DFT results

PBEsol+D3(BJ) run on NaAs3O4I2 [Amm2] finished: conduction-band effective mass = 0.26 m_0
DFT-PBEsol run on C4H10F4GeS2 [P2_1/c], under 6 GPa finished: conduction-band effective mass = 1.66 m_0
DFT (r2SCAN) run on ordered Mg0.25Cd0.75Po [P-43m] finished: conduction-band effective mass = 0.03 m_0
DFT (r2SCAN) run on CuMnO2 [P-1], +2% uniaxial strain along [100] finished: conduction-band effective mass = 1.02 m_0
DFT (r2SCAN) run on ZrMnO4 [P21/c], at 3 GPa finished: conduction-band effective mass = 0.69 m_0
rVV10 run on SrCaSCl2 [P2/m] finished: conduction-band effective mass = 0.70 m_0
DFT-PBEsol run on CsPo [Pbam], biaxially strained by +3% in the (001) plane, cell otherwise fixed finished: conduction-band effective mass = 0.62 m_0
TM run on B8P6SbAs [Amm2] finished: conduction-band effective mass = 0.30 m_0
LMBJ run on Mg2CdZn2Se5 [I-4m2] finished: conduction-band effective mass = 0.22 m_0
DFT (LDA) run on YZnPS [R-3m] (remark: doubtful) finished: conduction-band effective mass = 0.39 m_0
DFT (LDA) run on PdS6Br2 [P-1], +0.5% uniaxial strain along [001] finished: conduction-band effective mass = 1.06 m_0
DFT (r2SCAN) run on Li3GaN2 [Ia-3], -3% biaxial strain in the (110) plane finished: conduction-band effective mass = 0.38 m_0
WC run on GaBN2 [P3m1], biaxially strained by +2% in the (0001) plane, cell otherwise fixed finished: conduction-band effective mass = 0.34 m_0
DFT-PBEsol run on YAgSe2 [P-42_1m] finished: conduction-band effective mass = 0.33 m_0
DFT-PBEsol run on PbCd2Te3 [P3m1] (remark: doubtful) finished: conduction-band effective mass = 0.54 m_0
rev-vdW-DF2 run on Pb3Sb2O8 [C2/m], (001) plane strained biaxially by -3% finished: conduction-band effective mass = 0.40 m_0
hybrid DFT (HSE06) run on CdInGaGeN4 [I-4], -3% [100] uniaxial strain finished: conduction-band effective mass = 0.15 m_0
PBEsol+D3(BJ) run on rhombohedral LaAlO3 [R-3c], +2.4% shear strain between [1-100] and [11-20] finished: conduction-band effective mass = 0.63 m_0
r²SCAN+D3(BJ) run on BiSe2 [C2/m], -0.75% biaxial strain in the (001) plane (remark: doubtful) finished: conduction-band effective mass = 0.30 m_0
r²SCAN+rVV10 run on Sn3Ge3Se2Te4 [Cm] (remark: doubtful) finished: conduction-band effective mass = 0.22 m_0
DFT (r2SCAN) run on MnInAsSe [R3m] (remark: not the ground state) finished: conduction-band effective mass = 0.05 m_0
GFN1-xTB (tight binding) run on Ge [P43212], -0.5% biaxial strain in the (001) plane finished: conduction-band effective mass = 0.10 m_0; vs measured: unstrained Ge (Fd-3m): electron mass 0.12 mₑ (a conductivity mass)
HSE06+D3 run on N (elemental nitrogen) [C2/c], under 4 GPa finished: conduction-band effective mass = 1.36 m_0
SG4 run on C2H5O3Re [P2_1/c], under 3 GPa (remark: doubtful) finished: conduction-band effective mass = 4.57 m_0
DFT (LDA) run on Hf2GeSiO8 [P-4m2], biaxially strained by +1.5% in the (001) plane, cell otherwise fixed finished: conduction-band effective mass = 0.61 m_0
DFT-PBEsol run on CuGaBr4 [I-4] finished: conduction-band effective mass = 0.39 m_0
HSEsol run on Pb2Mg2SeTe3 [P-4m2] finished: conduction-band effective mass = 0.71 m_0
hybrid DFT (HSE06) run on ordered Si0.375Ge0.625O2 [P1], under 6 GPa finished: conduction-band effective mass = 0.45 m_0
DFT (r2SCAN) run on ZnIn2GeAs4 [I-42m] (remark: doubtful: the gap is so narrow that the bands may be inverted) finished: conduction-band effective mass = 0.02 m_0
vdW-DF-cx run on Pb5GeO8 [P-1], (001) plane strained biaxially by +2% finished: conduction-band effective mass = 1.37 m_0
mTASK run on H3PO4 (orthophosphoric acid) [Cm], under 1 GPa finished: conduction-band effective mass = 0.56 m_0
r²SCAN+D4 run on C4H8N10O8 [P-1], at 1 GPa (remark: doubtful) finished: conduction-band effective mass = 4.19 m_0